Computed values

r²SCAN predicts that YLuTa2O8 in C2 has an a-axis length of 6.965 Å, a lattice constant b of 10.91 Å, a c lattice constant of 5.052 Å, a calculated density of 8.617 g/cm³, a ⟨dNN⟩ of 1.962 Å and a lattice parameter β (conventional cell) of 130.8 degrees.
LDA gives GeBiGaTe4 in I-4m2 (on the lattice of GeBiSbTe4) a DOS within ~0.2 eV of EF of 0.721 states/eV per atom.
rev-vdW-DF2 predicts that Ge1 O6 Si1 W1 in P2, no. 3 ((010) in-plane biaxial strain of +0.8%) has a longest center-to-vertex distance in the Si coordination polyhedron of 1.680 Å and a lattice strain Δd/d0 of the (010) planes of -1.014 %.
GGA-PBEsol gives L21 Co2MnGa (pressurized to 12 GPa) an a-axis length of 5.542 Å, a calculated density of 9.464 g/cm³, a ⟨dNN⟩ of 2.400 Å, a smallest first-neighbour distance of manganese of 2.400 Å, a longest center-to-vertex distance in the Mn coordination polyhedron of 2.400 Å and a (V − V0)/V0 of -4.766 %. Measurements on Co2MnGa (L21, Fm-3m) at ambient pressure find a = 5.77 Å (298 K).
r²SCAN gives N1 Nb1 in P6_3mc, no. 186 a formation energy per atom of -0.93 eV atom⁻¹. Experiment gives N1 Nb1 (phase not stated) a formation enthalpy of -237.7 kJ/mol (298 K).
CHGNet 0.3.0 (machine-learned potential) predicts that ordered K0.5Li0.5O4I in R-3m, no. 166 (pressurized to 7.5 GPa) has a mean atomic volume of 13.9 Å³/atom.
GGA-PBEsol gives Ag1 Cu1 In1 Ir1 in Pmmm, no. 47 ((001) in-plane biaxial strain of -0.75%) (remark: doubtful) an average in-plane stress (σxx + σyy)/2 (tensile > 0) of -1.863 GPa.
PET-MAD-S 1.6 (machine-learned potential) predicts that MgCdS2 in P3m1 (remark: without LO-TO splitting) has a highest-frequency Γ mode without LO–TO splitting of 332 cm^-1.
PBE0@PBE gives CuAu-ordered Ga2AsP in P-4m2 (+3% biaxial strain in the (001) plane, other dimensions held) a calculated energy gap of 1.62 eV. In experiments on unstrained Ga2AsP (alloy, F-43m), the band gap is 2.0 eV (300 K).
GFN1-xTB (tight binding) predicts that Co2 Ni1 Si6 in Cmcm, no. 63 has a mean atomic volume of 14.0 Å³/atom.
r²SCAN predicts that Pd8Ge3Si in P-6m2 (on the lattice of Ni8Ge3Si) has a calculated energy gap of 0.00 eV.
GGA-PBEsol gives Co in Fm-3m, no. 225 an a-axis length of 3.465 Å, a calculated density of 9.407 g/cm³ and a ⟨dNN⟩ of 2.450 Å. Measurements on it find a = 3.55 Å (fcc, 298 K) and a density of 8.7 g/cm³ (β, 293 K).
EAM (force field) gives B2 FeAl ((001) in-plane biaxial strain of +0.8%) a mean atomic volume of 13.5 Å³/atom. In experiments on unstrained FeAl (Pm-3m), the volume is 12.32 Å³/atom (diffraction).
GGA-PBEsol predicts that As4 Au1 Gd2 in P-4m2, no. 115 has a formation energy per atom of -0.87 eV atom⁻¹.
GGA-PBE predicts that ordered InP0.625As0.375 in Pm, no. 6 ([100] axis strained uniaxially by +0.8%) has a mean atomic volume of 27.7 Å³/atom.
r2SCAN+rVV10 gives 3R-MoS2 a mean atomic volume of 18.0 Å³/atom. In experiments on MoS2 (R3m), the volume is 17.73 Å³/atom (diffraction).
PBE+D3(BJ) gives cubic SrF2 in Fm-3m (+0.8% biaxial strain in the (110) plane) an E(ε) − E(0) of 0.914 meV/atom and an average in-plane stress (σxx + σyy)/2 (tensile > 0) of 1.082 GPa.
GGA-PBE predicts that BaCaF2Cl2 in R-3m (at 2 GPa) has a me* of 0.97 m_0.
MACE-MPA-0 (machine-learned potential) gives N2 Si1 Zn1 in R3m, no. 160 ((0001) in-plane biaxial strain of +1%) a lowest ω_opt(Γ) (< 0 if imaginary) of 154.2 cm^-1.
rVV10 gives Ge2 In1 S5 Sb1 in P3m1, no. 156 a formation energy per atom of -0.45 eV atom⁻¹.
r²SCAN predicts that ordered In0.5Ga0.5As0.25Sb0.75 in Cm, no. 8 ((001) in-plane biaxial strain of +1.5%) has a mean atomic volume of 30.8 Å³/atom.
GGA-PBEsol predicts that Ge1 Pd1 Pt1 Si1 in P4mm, no. 99 has a formation energy per atom of -0.51 eV atom⁻¹.
PBE0@PBE predicts that orthorhombic LiMgN ((100) in-plane biaxial strain of -3%) has a calculated energy gap of 4.03 eV. Measurements on unstrained LiMgN (alloy, Fm-3m) find a band gap of 3.3 eV.
GGA-PBE gives Ca1 N2 Zn2 in P-3m1, no. 164 a calculated energy gap of 0.80 eV. Experiment gives it a band gap of 1.9 eV (crystalline Ca1 N2 Zn2, powder, 300 K, optical absorption).